First-principles data

1. GeAs2S2Te2 in Cm, No. 8: PET-OMat-S (machine-learned potential) average volume per atom 28.8 Å³ per atom
2. TiSiO4 in P-6m2, No. 187, [11-20] axis strained uniaxially by +1%: DFT-PBE average volume per atom 20.9 Å³ per atom
3. ZrO2 in P42/nmc, +1.5% biaxial strain in the (001) plane: DFT-PBE average volume per atom 11.8 Å³ per atom [experiment: unstrained ZrO2 (P42/nmc): volume 11.16 Å³/atom (diffraction)]
4. Ti5Si3C in P63/mcm, +1% biaxial strain in the (0001) plane: CHGNet 0.3.0 (machine-learned potential) average volume per atom 14.2 Å³ per atom
5. hexagonal LaBr3 in P63/m, -2.4% biaxial strain in the (0001) plane: vdW-DF2 average volume per atom 33.3 Å³ per atom [experiment: unstrained LaBr3 (P63/m): volume 30.98 Å³/atom (diffraction)]
6. WMoGe2Si2 in Amm2: DFT-r2SCAN average volume per atom 14.2 Å³ per atom
7. Cu2In2SSe3 in C2, No. 5: DFT (LDA) average volume per atom 22.6 Å³ per atom
8. Ta2CSi in R-3m: DFT-r2SCAN average volume per atom 14.0 Å³ per atom
9. 3R-MoSSe: SevenNet-0+D3(BJ) (machine-learned potential) average volume per atom 18.5 Å³ per atom
10. T′-La2PdO4 in I4/mmm, No. 139: DFT-PBEsol average volume per atom 14.3 Å³ per atom [experiment: volume 14.82 Å³/atom (diffraction)]
11. Ba2TiSnO6 in Fm-3m, No. 225: DFT (LDA) average volume per atom 12.9 Å³ per atom
12. cubic CsPbBr3 in Pm-3m, No. 221, [110] axis strained uniaxially by +3%: PBE+D3(BJ) average volume per atom 42.3 Å³ per atom [experiment: unstrained CsPbBr3 (Pm-3m): volume 40.45 Å³/atom (diffraction)]